orthorhombic germanium selenide by HSE06@PBE -> theoretical band gap 1.41 eV; vs experimental value: band gap = 1.08 eV (powder, optical reflectance)
PbBi (110) surface [#123], thickness t = 12.5 Å by PW91 -> theoretical band gap 0.00 eV